We ran PBE on the (112̄0) surface of LiMnS₂ (R3̄m, No. 166) (3.5 Å film) (remark: not the ground state) and found that its E_surf is 0.34 J/m².
We ran r2SCAN+D3(BJ)-ATM on C_N (site 4 of 6) in In₂GaAl₃N₆ (P3m1, No. 156) (1 in 18) (remark: doubtful: it includes the strain energy of another functional's geometry) and found that its substitution energy is 4.57 eV.
We ran r2SCAN on Ca2N (R-3m) and found that its a is 3.602 angstrom, its lattice parameter c is 19.30 angstrom, its volumetric mass density is 2.164 g/cm3, its mean nearest-neighbor separation is 2.426 angstrom and its minimum atomic pair distance r_min is 2.426 angstrom. Measurements on Ca2N (R-3m) find a = 3.624, c = 19.1 Å (powder diffraction).
We ran LDA on the (100) surface of rutile VO2 (P42/mnm) (6.8 Å film) and found that its near-Fermi-level density of states (DOS, window half-width ≈ 0.2 eV) is 0.503 states/eV per atom, its electron spin polarization in an energy window around E_F is 41.66 % and its highest spin moment of any atom is 0.959 μB.
We ran PBE on neutral Se_S (site 3 of 4) in a sheet of HfSn₂S₄Se₂ (27-atom cell) and found that its thickness between the outermost atoms is 3.358 angstrom, its average outward displacement of the defect's nearest neighbors is 0.014 angstrom and its largest host-atom relaxation distance is 0.104 angstrom.
When In substituting for Ge (next to 1 Ge and 3 Si) in Ge2Si3 (C2/m) (1 in 12) is calculated with PBEsol (remark: doubtful), the substitution energy is 0.93 eV.
We ran LDA on C49-titanium disilicide and found that its near-Fermi-level density of states (DOS, window half-width ≈ 0.4 eV) is 0.280 states/eV per atom.
We ran PBEsol on neutral Nb_Ti (site 1 of 2) in Ti₂NbMoN₄ (P3m1, No. 156) (32-atom cell, from the pure elements) and found that its ΔE_f is 0.65 eV.
We ran HSE06 on the (110) surface of diamond (carbon) (8.8 Å film, hydrogen-capped) and found that its valence band maximum below the vacuum level is 3.76 eV.
We ran r2SCAN on In2GaAlO6 (R3) and found that its calculated VBM–CBM gap is 2.57 eV.
We ran r2SCAN+rVV10 on a sheet of WMoS4 (Cm) (1 layer) and found that its electron affinity χ is 4.10 eV.
When WMo₃ (Cmme, No. 67) is calculated with EAM (force field), the G_H is 132.5 GPa and the isotropic Young's modulus in the Voigt–Reuss–Hill (VRH) scheme is 342.7 GPa.
We ran PET-OMat-S (machine-learned potential) on Zn3Cd2HgS6 (P1) and found that its compression modulus is 59 GPa.
We ran PBEsol on YIn₂Ga₃N₆ (P31m, No. 157) and found that its E_mix (ref. InGaN₂ and YGaN₂, both P3m1) is -2.737 meV per atom.
When the (101̄0) surface of zirconium mononitride (ZrN) (P6₃/mmc, No. 194) (8.3 Å film) is calculated with PBE, the near-Fermi-level density of states (DOS, window half-width ≈ 0.2 eV) is 0.390 states/eV per atom.
When TiNbRu₂ (Fm3̄m, No. 225) is calculated with LDA, the mean magnitude of the group velocity on the Fermi surface is 3.358 10⁵ m/s.
We ran vdW-DF-cx on the (010) surface of CaZnF₄ (Cmmm, No. 65) (3.5 Å film) and found that its calculated VBM–CBM gap is 3.67 eV.
When neutral V_Se in Sb₂SeTe₂ (R3m, No. 160) (35-atom cell) is calculated with PBE+D3(BJ), the average outward displacement of the defect's nearest neighbors is -0.099 angstrom and the largest host-atom relaxation distance is 0.105 angstrom.
When the (001) surface of PdNiGe (P4/nmm, No. 129) (12.4 Å film) is calculated with PBE, the near-Fermi-level density of states (DOS, window half-width ≈ 0.2 eV) is 0.199 states/eV per atom.
We ran PBE0 on N_O (next to 1 Mo) in WMoO₆ (P4/n, No. 85) (8.33% N) and found that its calculated widest gap in the density of states around E_F is 0.453 eV, its calculated HOMO-LUMO gap is 0.000 eV, its total magnetization of the cell is 1 μB and its highest spin moment of any atom is 0.488 μB.
When a film with its surfaces parallel to the (101̄0) planes of cadmium telluride (CdTe) (about 12 Å thick, with Se for the outermost Te) is calculated with PBEsol, the electron affinity χ is 4.55 eV.
We ran SCAN on CsCrAsPTe₇ (P1, No. 1) (remark: doubtful) and found that its hole conductivity effective mass (directional harmonic mean) is 0.614 m0.
We ran PET-MAD-S 1.6 (machine-learned potential) on the (001) surface of MnP-type PdSi (Pnma) (15.4 Å film) and found that its E_surf is 1.61 J/m².
When neutral Alᵢ in In₅AlN₆ (P3m1, No. 156) (36-atom cell, from the pure elements) is calculated with PET-OMat-S (machine-learned potential), the ΔE_f is 2.15 eV.